Calculations on SrTiF6 in R-3m with vdW-DF2 yield a mean atomic volume of 14 A^3/atom.
Calculations on La₅Ag₄Si in P4/mmm, no. 123 with PET-OMAD-S (machine-learned potential) yield an elastic stiffness constant C44 of 19.18 GPa, a ν (Hill average) of 0.389, a longitudinal sound speed in the polycrystalline material of 3.211 km/s, a transverse elastic wave velocity in the polycrystal of 1.371 km/s and a Θ_D (elastic) of 155.8 K.
Calculations on MoMnIr₆ in P-6m2, no. 187 with MACE-MPA-0 (machine-learned potential) (remark: not the ground state) yield a G_H of 169.0 GPa, a VRH Young's modulus of 425.4 GPa, an elastic stiffness constant C11 of 579.4 GPa, an elastic stiffness constant C12 of 192.0 GPa, an elastic stiffness constant C13 of 155.9 GPa and an elastic stiffness constant C33 of 492.1 GPa.
Calculations on A15 V3Au in Pm-3n (-1% uniaxial strain along [110]) with CHGNet 0.3.0 (machine-learned potential) yield a mean atomic volume of 15 A^3/atom. In the lab, unstrained V3Au (Pm-3m) shows a volume of 15.57 Å³/atom (diffraction).